Simulation summary

We ran PBEsol on Co4NiCu5 in P3m1 and found that its volume per atom is 10.9 Å³/atom.
We ran PET-OMat-S+D3(BJ) (machine-learned potential) on C₆H₆BrN in #11 and found that its volume per atom is 11.3 Å³/atom. As measured, it has a volume of 11.43 Å³/atom (120 K, diffraction).
When γ-TiCu (+0.75% shear strain between [110] and [001]) is calculated with EAM (force field), the strain energy per atom is 0.164 meV atom⁻¹ and the shear stress is 0.546 GPa.
We ran SOGGA11 on PtNb₂S₄Se₂ in #12 (+2.4% biaxial strain in the (010) plane, other dimensions held) and found that its calculated electronic band gap is 0.00 eV.
We ran SCAN+rVV10 on In₃AuO₆ in #2 (at 2 GPa) and found that its hole eff. mass (directional harmonic avg.) is 1.184 mₑ.
When Ti₃S₂SeTe₃ in #146 (on the lattice of Hf3S2SeTe3) is calculated with r2SCAN+D3(BJ) (remark: doubtful: the gap is so narrow that the bands may be crossed or inverted), the calculated electronic band gap is 0.12 eV.
When ordered Hg₀.₆Cd₀.₄S in #160 is calculated with MACE-MPA-0+D3(BJ) (machine-learned potential), the formation energy is -0.39 eV/atom.
We ran r²SCAN on CdHgOTe in #81 (-1.5% biaxial strain in the (001) plane) and found that its calculated electronic band gap is 0.00 eV.
When RbMg₄Sb₃ in #123 (+0.5% uniaxial strain along [001]) is calculated with HSE06, the volume per atom is 31.5 Å³/atom.
When C₂H₃As in #36 is calculated with rVV10, the volume per atom is 13.6 Å³/atom.
We ran PBEsol on Pt₂AlSi in #11 and found that its volumetric mass density is 12.17 g/cm^3, its avg. NN distance rNN is 2.447 Å, its lattice parameter a is 5.512 Å, its lattice parameter b is 3.592 Å, its c lattice constant is 6.134 Å and its conventional unit cell angle β is 90.48 degrees.
We ran r2SCAN+D3(BJ) on MoReTe₄ in #11 and found that its volume per atom is 25.6 Å³/atom.
When arsenic(III) sulfide (As₂S₃) in #62 is calculated with r2SCAN+D3(BJ), the volumetric mass density is 3.747 g/cm^3, the avg. NN distance rNN is 2.278 Å, the lattice parameter a is 11.16 Å, the lattice parameter b is 3.530 Å, the c lattice constant is 11.07 Å and the mean distance between the As site and its first-shell neighbors is 2.442 Å. Experiment gives As2S3 (orpiment, P21/c) a density of 3.43 g/cm³ (298 K).
When In2TaNbO8 in P2 is calculated with GW (G0W0 from PBE), the calculated Eg^dir is 5.133 eV.
When W2N3 in P63/mmc is calculated with HISS+SOC, the near-Fermi-level density of states (DOS, window half-width ≈ 0.2 eV) is 0.269 states/eV per atom.
We ran LDA on ZrTi₂GeO₈ in #8 (at 2.5 GPa) and found that its calculated Eg^dir is 2.914 eV.
We ran r2SCAN+SOC on Sc2FeGa4Sn2 in I4/mmm (+1.5% biaxial strain in the (001) plane) and found that its near-Fermi-level density of states (DOS, window half-width ≈ 0.2 eV) is 0.252 states/eV per atom.
When LaNi2Ge in Cmcm (+1.6% biaxial strain in the (001) plane) is calculated with HSEsol, the calculated electronic band gap is 0.00 eV.
When Rb₃CrTe₄ in #217 (-0.5% biaxial strain in the (001) plane) is calculated with HSE06, the calculated electronic band gap is 0.00 eV.
When Sr₆AsP₂At₃ in #12 (+2% uniaxial strain along [100], other dimensions held) is calculated with r²SCAN, the strain energy per atom is 2.536 meV atom⁻¹ and the uniaxial normal stress (compression negative) is 1.173 GPa.
When Nb₄Li₃ in #191 is calculated with PBEsol, the lowest q = 0 optical phonon frequency ν_opt (minus sign if imaginary) is -119.3 cm^-1.
When Mo₂WAl in #123 is calculated with optPBE-vdW, the lowest q = 0 optical phonon frequency ν_opt (minus sign if imaginary) is 131.5 cm^-1.
When Mg₂Hg₃ZnS₆ in #156 (at 1 GPa) is calculated with PBEsol, the volume per atom is 23.1 Å³/atom.
We ran PBEsol on ZrPd₃Ge₂Si₂ in #6 and found that its mean distance between the Pd site and its first-shell neighbors is 2.581 Å.
When copper metavanadate (CuV₂O₆) in #38 is calculated with B3PW91, the calculated electronic band gap is 3.56 eV.
We ran HSE06 on Rb₂CsNbO₄ in #121 and found that its calculated electronic band gap is 4.98 eV.
We ran PET-OMat-S (machine-learned potential) on BaVAs2O8 in C2/m (at 5 GPa) and found that its volume per atom is 14.0 Å³/atom. When BaVAs2O8 (P21/c) at ambient pressure is measured, the volume is 13.99 Å³/atom (diffraction).
We ran r²SCAN on VNi₂Pb in #11 and found that its volumetric mass density is 10.49 g/cm^3, its avg. NN distance rNN is 2.499 Å, its lattice parameter a is 5.488 Å, its lattice parameter b is 3.372 Å, its c lattice constant is 6.479 Å and its conventional unit cell angle β is 97.27 degrees.
When SrZnSn in #187 (on the lattice of SrAgSn) is calculated with HSE06, the calculated electronic band gap is 0.00 eV.
We ran LDA on VFeCoPd in #47 (remark: doubtful) and found that its magnetic moment is 0.45 μ_B/atom.
We ran PBEsol on Pb₂CdSn₃S₆ in #12 and found that its calculated Eg^dir is 0.266 eV.
When Cs₆OS₂ in #164 (at 0.5 GPa) is calculated with PBEsol, the optical transition energy (median) is 5.477 eV.